DFT results

crystal & symmetry & system & measured & method & volume per atom [Å3/atom] \\
\hline
rhombohedral GdAl$_{3}$(BO$_{3}$)$_{4}$ & R32, no. 155 & - & volume 9.06 Å³/atom (diffraction) & r2SCAN & 9.1 \\
monoclinic thorium carbide ThC$_{7}$ & C2/m, no. 12 & spin-unpolarized & - & r2SCAN+rVV10 & 10.7 \\
rhombohedral CdCr$_{8}$Ge$_{3}$Se$_{16}$ & R3m, no. 160 & - & - & r2SCAN & 22.8 \\
orthorhombic indium aluminum phosphide InAl$_{4}$P$_{5}$ & Pna2$_{1}$, no. 33 & - & - & r2SCANh & 21.4 \\
CsAuF2 & I4/mcm & - & - & r2SCAN & 23.3 \\
triclinic Cs$_{3}$Fe$_{4}$(PO$_{4}$)$_{4}$ & P1, no. 1 & - & - & r2SCAN & 17.1 \\
orthorhombic ThClF$_{3}$ & Cmcm, no. 63 & - & - & HSE06 & 16.6 \\
Cr3Si & Pm-3n & - & volume 11.81 Å³/atom (diffraction) & PBE & 11.5 \\
PbBiO2F & P4/nmm & - & - & r2SCAN+rVV10 & 16.9 \\
CrO2H & R-3m & - & CrO2H (Pmn21): volume 7.82 Å³/atom (diffraction) & r2SCAN+rVV10 & 8.4 \\
tetragonal Sr$_{2}$CuO$_{2}$Br$_{2}$ & I4/mmm, no. 139 & - & volume 19.50 Å³/atom (diffraction) & r2SCAN+rVV10 & 19.4 \\
monoclinic thallium antimonide TlSb & P2$_{1}$/c, no. 14 & - & TlSb (Pm-3m): volume 28.76 Å³/atom (diffraction) & r2SCAN+rVV10 & 32.1 \\
orthorhombic vanadium platinum boride V$_{2}$PtB$_{2}$ & Cmmm, no. 65 & - & - & r2SCAN & 10.4 \\
chalcopyrite GaAlAs$_{2}$ & - & - & - & r2SCAN & 22.8 \\
orthorhombic gallium aluminum nitride Ga$_{2}$AlN$_{3}$ & Cmc2$_{1}$, no. 36 & - & - & r2SCAN & 11.0 \\
tetragonal strontium molybdenum arsenide SrMo$_{2}$As$_{2}$ & I4/mmm, no. 139 & - & - & r2SCAN & 21.1 \\